Simulation summary

According to PBE+U, titanium(IV) oxide in P3_121, #152 (remark: doubtful: it includes the strain energy of another functional's geometry) has a total energy with respect to the rutile-type structure of 51.26 meV per atom.
According to MACE-MPA-0 (machine-learned potential), AgSbTi2O6 in R3, #146 (remark: without LO-TO splitting) has a top zone-centre optical mode of 680 cm⁻¹.
According to PBEsol, hcp technetium in P6_3/mmc, #194 (+2.4% uniaxial strain along [1-100]) has a strain averaged over the two transverse directions of -0.702 %.
At the PBE+D3(BJ) level, In3Cu5O4 in Cm, #8 (remark: doubtful) shows a DOS within ~0.4 eV of EF of 0.207 states/eV per atom.
According to HSE06@PBE, disodium selenite in P321, #150 (+2.25% biaxial strain in the (0001) plane, other dimensions held) has a calculated direct band gap of 5.693 eV.
At the LDA (VWN) level, TaRuAlCo in Pmmm, #47 shows a DOS within ~0.2 eV of EF of 0.749 states/eV per atom, an average Fermi velocity of 2.978 10⁵ m/s, a spin polarization around the Fermi energy of 22.29 % and a largest local spin magnetic moment μ_spin of 0.409 μB.
At the PBE level, TiAl in P-6m2 shows a lowest zone-center optical phonon frequency (negative if imaginary) of 178.7 cm⁻¹.
At the r2SCAN+D3(BJ) level, zincblende gallium mononitride in F-43m, #216 (-1.5% uniaxial strain along [111]) shows an elastic strain energy of 3.199 meV per atom and a stress along the uniaxial loading direction (positive for tension) of -5.753 GPa.
At the vdW-DF-cx level, V2MnCo in P4/mmm, #123 shows a formation energy from the elements of -0.20 eV atom⁻¹.
At the LDA level, MoAsI in Pnma (at 6 GPa) shows a DOS within ~0.4 eV of EF of 0.525 states/eV per atom.
According to PBE+D3(BJ), Zr2SSeTe2 in P3m1 (remark: doubtful) has a cell volume per atom of 25.8 Å³/atom.
At the MACE-MPA-0 (machine-learned potential) level, a two-dimensional (2D) nanosheet of ordered AlSe0.5S0.5 (remark: without LO-TO splitting) shows a top zone-centre optical mode of 434 cm⁻¹.
At the HSE06 level, ordered Zr0.5Ti0.5O2 in I-4m2, #119 (+2% biaxial strain in the (001) plane) shows a calculated Eg of 3.45 eV. Experiment gives unstrained Zr0.5Ti0.5O2 (alloy, Pbcn) a band gap of 3.65 eV (diffuse reflectance at room temperature).
According to LDA, RbAuSe in Cmcm, #63 has a cell volume per atom of 29.2 Å³/atom. Measurements on RbAuSe (Cmcm) find a volume of 31.76 Å³/atom (diffraction).
According to PBE+D3(BJ), FeTaS4 in P-6m2, #187 (+1.5% biaxial strain in the (0001) plane) has a DOS within ~0.2 eV of EF of 0.655 states/eV per atom, a spin polarization around the Fermi energy of -17.71 %, a largest local spin magnetic moment μ_spin of 1.554 μB, an elastic strain energy of 4.954 meV per atom and an average in-plane stress (σxx + σyy)/2 (tensile > 0) of 3.053 GPa.
According to PBE, CrRhGe in Ima2, #46 has a net spin moment of 0.00 μB per atom.